Calculated properties

zinc-blende ZnSe in F-43m, no. 216, +3% uniaxial strain along [110]
functional: DFT (PBEsol)
cell volume per atom: 22.5 Å3/atom
experiment: unstrained ZnSe (F-43m): volume 22.76 Å³/atom (diffraction)

Ag4LiI5 in R-3m, no. 166
functional: r2SCAN+SOC
cell volume per atom: 28.6 Å3/atom

AISe in P3m1, no. 156
functional: r2SCAN meta-GGA
cell volume per atom: 28.4 Å3/atom
experiment: AgInSe2 (I-42d): volume 27.00 Å³/atom (diffraction)

ordered Ba0.2Sr0.8 in R-3m, no. 166
functional: DFT-LDA
cell volume per atom: 49.0 Å3/atom

Li4OBr2 in I4/mmm, +1.5% uniaxial strain along [110]
functional: HSE06 hybrid DFT
cell volume per atom: 15.1 Å3/atom

Hf4Al in I4/m
functional: optB88-vdW
cell volume per atom: 20.8 Å3/atom

PdTeSe in Pmn2_1, no. 31
functional: r2SCAN meta-GGA
cell volume per atom: 23.3 Å3/atom

Ca2Co2AgAuGe4 in C222
functional: r2SCAN meta-GGA
remark: not the ground state; doubtful
cell volume per atom: 18.5 Å3/atom

KMgCuSe2 in P2/c
functional: r2SCAN meta-GGA
cell volume per atom: 26.4 Å3/atom

ZrAl3-type Pd3In in I4/mmm, +1% uniaxial strain along [001]
functional: r2SCAN meta-GGA
cell volume per atom: 16.0 Å3/atom

CaZnCN in P4/nmm
functional: vdW-DF3-opt2
cell volume per atom: 12.3 Å3/atom

Ti4C3O in Cmmm, no. 65
functional: optPBE-vdW
cell volume per atom: 10.2 Å3/atom

GdScO2 in R-3m, no. 166
functional: DFT (PBEsol)
cell volume per atom: 17.0 Å3/atom

BeZnS2 in R3m, no. 160, -1.6% biaxial strain in the (0001) plane
functional: r2SCAN meta-GGA
cell volume per atom: 16.6 Å3/atom

Cd3Zn2Sn in P4/mmm, no. 123
functional: BEEF-vdW
cell volume per atom: 22.2 Å3/atom

Pt2CuZn5 in I4/mmm
functional: DFT-LDA
cell volume per atom: 13.2 Å3/atom

caesium hexafluoroosmate(V) in R-3, no. 148, -3% uniaxial strain along [1-100]
functional: PET-OMat-S (machine-learned potential)
cell volume per atom: 19.3 Å3/atom

La2SeSO6Cl2 in Pm
functional: r2SCAN+D3(BJ)-ATM
cell volume per atom: 22.9 Å3/atom

LuPdP in Amm2
functional: DFT (PBEsol)
cell volume per atom: 17.5 Å3/atom

K2N3Br in P4/mbm, no. 127
functional: mBEEF
cell volume per atom: 22.2 Å3/atom

LiAgGa2S4 in I-42m, +2.4% biaxial strain in the (001) plane
functional: WC
cell volume per atom: 20.9 Å3/atom

Ca3TaO4 in P2/c
functional: DFT (PBEsol)
cell volume per atom: 12.3 Å3/atom

NaLa2TlTe4 in P2/m, no. 10
functional: MACE-MPA-0 (machine-learned potential)
cell volume per atom: 37.7 Å3/atom

HgB2C8N8 in P-3m1, no. 164, +3% biaxial strain in the (0001) plane
functional: rVV10
cell volume per atom: 17.4 Å3/atom